Computed values

PBEsol predicts that rocksalt stannous selenide has a unit-cell parameter a of 5.931 angstrom, a mass per unit volume of 6.295 g/cc, a mean distance to the closest neighbouring atom of 2.965 angstrom and a Sn–neighbour distance averaged over the 6 closest atoms of 2.965 angstrom. In the lab, it shows a = 6.02 Å (cF8). In the lab, SnSe (Pnma) shows a density of 6.179 g/cm³.
PBE+D3(BJ) gives the point defect As_Te (next to 3 Ta) in trigonal TaW₃S₆Te₂ (P3m1) (1 out of 6) a unit-cell parameter a of 3.210 angstrom, a c-axis length of 25.35 angstrom, a ⟨d⟩ from the doped site to its 3 NNs of 2.787 angstrom and a relative change in volume per atom of -1.066 %.
PBE gives rhombohedral ordered LiCl₀.₅I₀.₅ (R3̄m) a unit-cell parameter a of 3.987 angstrom, a c-axis length of 19.34 angstrom, a mass per unit volume of 3.298 g/cc, a mean distance to the closest neighbouring atom of 2.758 angstrom and a minimum atomic pair distance r_min of 2.702 angstrom.
PBE gives CrB-type NbB (Cmcm) a unit-cell parameter a of 3.303 angstrom, a cell parameter along the b axis of 8.756 angstrom, a c-axis length of 3.169 angstrom, a mass per unit volume of 7.516 g/cc, a mean distance to the closest neighbouring atom of 2.148 angstrom and a minimum atomic pair distance r_min of 1.883 angstrom. Experiment gives NbB (Cmcm) a = 3.298, b = 8.724, c = 3.166 Å (diffraction, on the paper's own axes) and a density of 7.6 g/cm³ (orthorhombic, theoretical density).
LDA predicts that the point defect Sn_Si in fluorite-type cobalt disilicide (Fm3̄m) (1 out of 16) has a unit-cell parameter a of 5.331 angstrom, a ⟨d⟩ from the doped site to its 4 NNs of 2.402 angstrom and a relative change in volume per atom of 3.275 %.
PBEsol gives monoclinic Sc₃B₅As₈ (Pm) a unit-cell parameter a of 5.646 angstrom, a cell parameter along the b axis of 3.335 angstrom, a c-axis length of 14.10 angstrom, a mass per unit volume of 4.992 g/cc, a mean distance to the closest neighbouring atom of 2.149 angstrom and a β angle of the conventional unit cell of 98.86 deg.
PBEsol gives GaAl4As5 (I-4) a unit-cell parameter a of 8.978 angstrom, a c-axis length of 5.678 angstrom, a mass per unit volume of 4.008 g/cc, a mean distance to the closest neighbouring atom of 2.458 angstrom and an As–neighbour distance averaged over the 4 closest atoms of 2.459 angstrom.
r2SCAN predicts that Ga substituting for Sn in zinc-blende SnC (F-43m) (1 in 16) has a unit-cell parameter a of 5.027 angstrom and a relative change in volume per atom of -1.416 %.
PBE predicts that hexagonal Au₃Zn (P6̄m2) has a unit-cell parameter a of 2.955 angstrom, a c-axis length of 9.086 angstrom, a mass per unit volume of 15.86 g/cc, a mean distance to the closest neighbouring atom of 2.771 angstrom and an Au–neighbour distance averaged over the 12 closest atoms of 2.921 angstrom.
LDA gives the point defect Ti_Zr (11-fold site) in omega-zirconium (P6/mmm) (with 11.1% titanium) a unit-cell parameter a of 4.877 angstrom, a c-axis length of 3.058 angstrom, a ⟨d⟩ from the doped site to its 11 NNs of 3.041 angstrom and a relative change in volume per atom of -2.621 %.
PBE predicts that AlN (F-43m) has a unit-cell parameter a of 4.406 angstrom, a mass per unit volume of 3.182 g/cc, a mean distance to the closest neighbouring atom of 1.908 angstrom and a minimum atomic pair distance r_min of 1.908 angstrom. In experiments on it, a = 4.38 Å (zincblende). In experiments on AlN (2H, P63mc), the density is 3.26 g/cm³.
PBE gives Sn substituting for In (4-fold site) in Ca2In2O5 (Ima2) (1 in 8) a unit-cell parameter a of 15.29 angstrom, a cell parameter along the b axis of 5.928 angstrom, a c-axis length of 5.844 angstrom, a ⟨d⟩ from the doped site to its 4 NNs of 2.059 angstrom and a relative change in volume per atom of 0.641 %.